DFT results

Q: What does GGA-PBEsol give for triclinic FeCo2PdB4 (P-1)?
A: The E_f is -0.31 eV per atom.

Q: What does HSE06+D3(BJ) give for a sheet of monoclinic Hf2TiSe2Te4 (C2/m) (1L nanosheet) (remark: doubtful: it includes the strain energy of another functional's geometry)?
A: The E_f is -0.90 eV per atom.

Task: estimate the GGA-PBEsol result for tetragonal Sc3PdNi2 (P4/mmm).
Answer: E_f -0.63 eV per atom

Task: estimate the rev-vdW-DF2 result for a sheet of ZnPS3 (R-3) (1 layer) (remark: doubtful: it includes the strain energy of another functional's geometry).
Answer: E_f -0.46 eV per atom

Task: estimate the optB88-vdW result for tetragonal Ti2TaNbRu2Al10 (I4/mmm).
Answer: E_f -0.32 eV per atom

Q: What does LDA give for a sheet of monoclinic MoReS2Se2 (Pm) (1L nanosheet) (remark: doubtful: it includes the strain energy of another functional's geometry)?
A: The E_f is -0.57 eV per atom.

Task: estimate the r2SCAN+D3(BJ) result for As2SSe2 (R-3m).
Answer: E_f -0.12 eV per atom

Q: What does GGA-PBEsol give for monoclinic Cu2NiSiO5 (C2/m) (remark: doubtful)?
A: The E_f is -1.28 eV per atom.

Task: estimate the r2SCAN+SOC result for tetragonal Ba2Sr2Zn (I4/mmm) (remark: doubtful: it includes the strain energy of another functional's geometry).
Answer: E_f -0.08 eV per atom

Task: estimate the BEEF-vdW result for orthorhombic YZn3 (Pnma) (remark: doubtful: it includes the strain energy of another functional's geometry).
Answer: E_f -0.35 eV per atom
In the lab, YZn3 (Pnma) shows a formation enthalpy of -158.2 kJ/mol, or -0.4099 eV/atom (powder, 298 K, zinc vapour pressure by dew point).

Task: estimate the TM result for cubic IrRhZnSn (F-43m) (remark: doubtful: it includes the strain energy of another functional's geometry).
Answer: E_f -0.42 eV per atom

Q: What does HSE06 give for tetragonal HfZrTa2Si2 (I4mm) (remark: doubtful: it includes the strain energy of another functional's geometry)?
A: The E_f is -0.78 eV per atom.

Task: estimate the mBEEF result for a sheet of rhombohedral HfBiTe (R-3m) (1L nanosheet) (remark: doubtful: it includes the strain energy of another functional's geometry).
Answer: E_f -0.40 eV per atom

Task: estimate the r²SCAN result for orthorhombic Hf2Cu2SnSiAsP (I212121).
Answer: E_f -0.50 eV per atom

Task: estimate the GGA-PBEsol result for monoclinic ZrTi3Co4Ge4 (Cm).
Answer: E_f -0.64 eV per atom

Task: estimate the PET-MAD-S 1.6+D3(BJ) (machine-learned potential) result for GaSc2Al2N5 (C2/m).
Answer: E_f -1.54 eV per atom